Simulation summary

[r2SCAN+D4] delafossite GaCuO2 (R-3m), (10-10) facet, 4.3 Å thin film: calculated bandgap = 0.0 eV [measured: bulk GaCuO2 (R-3m): band gap = 2.55 eV (powder, optical absorption)]